DFT results

Within LDA, C1 N1 V2 (space group P-3m1) (spins ferromagnetic) is found to have a magnetic moment of 0.06 μB per atom.
Within LDA (VWN), copper antimony ditelluride (space group R-3m) is found to have a DOS within ~0.2 eV of EF of 0.344 states/eV per atom and an average vF of 8.662 10⁵ m/s.
Within PBE, Ag1 F2 Li1 (space group R-3m) (-3% uniaxial strain along [1-100]) is found to have a mh* (harmonic average over directions) of 1.134 mₑ, an elastic strain energy of 2.303 meV per atom and a uniaxial stress σ (positive in tension) of -1.981 GPa.
C1 Fe1 Ru1 S1 (space group Pmn2_1) was studied in PBE, where its magnetic moment equals 0.17 μB per atom.
ordered RbCl0.5Br0.5 (space group P4/mmm) was studied in PBE, where its softest optical mode frequency at q = 0 (negative if unstable) equals 39.10 cm^-1, its direction-averaged optical dielectric constant equals 2.704, its mean long-wavelength refractive index equals 1.644 and its optical birefringence (extraordinary minus ordinary) equals -0.006.
Ag1 Al1 Pt1 Ru2 (space group I4mm) was studied in r²SCAN, where its DOS within ~0.2 eV of EF equals 1.056 states/eV per atom.
Within GW (G0W0 from PBE), Mg2ZnO3 (space group P-3m1) (-2.4% biaxial strain in the (0001) plane) is found to have a calculated bandgap energy of 5.28 eV.
Re1 S3 Se1 W1 (space group P3m1) was studied in PBE, where its magnetic moment equals 0.09 μB per atom.
zirconium(III) nitride (space group P6_3/mmc) was studied in PBEsol, where its C33 equals 550.0 GPa, its C44 equals 86.59 GPa, its νH equals 0.278, its longitudinal sound velocity vl (polycrystalline) equals 7.634 km/s, its transverse sound velocity vt of the polycrystalline aggregate equals 4.234 km/s and its Debye temperature derived from elastic moduli equals 608.6 K. In the lab, ZrN (Fm-3m) shows a Poisson's ratio of 0.25 and a Debye temperature of 515 K (calorimetric).
ordered Ge1.5Si1.5N4 (space group Pm) was studied in PBE0, where its calculated bandgap energy equals 5.57 eV.
ordered W0.75Mo0.25SSe (space group Pm) (-1.5% uniaxial strain along [010]) was studied in HSE06@PBE, where its calculated minimum direct band gap equals 1.615 eV.
Within HSE06, Pb2ZrTiO6 (space group Pmm2) is found to have a calculated bandgap energy of 3.47 eV.
Within SCAN, ordered Fe2As0.5P0.5 (space group P4mm) (remark: doubtful: it includes the strain energy of another functional's geometry) is found to have a ΔEf of -0.15 eV/atom.
Within SCAN, alpha′-FeCo is found to have a volume per atom of 11.2 Å3/atom. As measured, it has a volume of 11.66 Å³/atom (diffraction).
Within MACE-MPA-0 (machine-learned potential), B4 Fe3 Nd1 (space group Pm) is found to have a softest optical mode frequency at q = 0 (negative if unstable) of 115.3 cm^-1.
cubic cerium(IV) oxide was studied in PBEsol, where its volume per atom equals 13.2 Å3/atom. Experiment gives it a volume of 13.20 Å³/atom (diffraction).